* ordered In₀.₂₅Al₀.₇₅As₀.₅Sb₀.₅ [No. 160]: revTPSS mean atomic volume 27.6 Å3/atom
* WNb₂S₂Se₄ [No. 156]: rVV10 mean atomic volume 21.3 Å3/atom
* RbCO₃ [No. 167]: DFT-PBEsol mean atomic volume 20.0 Å3/atom [expt.: RbCO3 (P21/c): volume 15.37 Å³/atom (diffraction)]
* Cd₂As₂O₇ [No. 15]: DFT-HSE06 (remark: doubtful) mean atomic volume 13.9 Å3/atom [expt.: Cd2As2O7 (C2/m): volume 13.55 Å³/atom (293 K, diffraction)]
* IrCu₂ [No. 71]: r2SCAN-L mean atomic volume 12.9 Å3/atom
* Li₂CdSnSe₂Te₂ [No. 5]: B3PW91 mean atomic volume 29.7 Å3/atom
* CdZn3S4 [P-4m2]: DFT-r2SCAN mean atomic volume 20.9 Å3/atom
* ordered Ba₀.₅Ca₀.₅PdO₃ [No. 38]: mBEEF mean atomic volume 12.5 Å3/atom